Simulation summary

Crystal  Space group  Functional  Average volume per atom [Å³/atom]  measured
Cu16B16OSe31  P2  r2SCANh  17  -
ZnH₂  I4̄2d  r2SCAN+rVV10  11  -
Nb₄VS₄  C2/m  DFT-PBEsol  16  -
CsSrMnCrN₄  Pbcm  DFT-r2SCAN  17  -
Sc4Ge2AsSe  R-3m  DFT-r2SCAN  21  -
CsSc5Hf2Te12  C2/m  r2SCAN+rVV10  35  -
hexagonal GeO₂  -  DFT-r2SCAN  14  volume = 13.54 Å³/atom (298 K, diffraction)
TiO₂  Pbca  DFT-r2SCAN  9  TiO2 (P42/mnm): volume = 10.39 Å³/atom (diffraction)